r2SCAN meta-GGA run on Li7Sn2 (Cmmm), axes c < a < b finished: unit cell dimension a = 9.773 Å, length of lattice vector b = 13.836 Å, c = 4.720 Å; vs measured: a = 9.8, b = 13.8, c = 4.75 Å (diffraction, on the paper's own axes)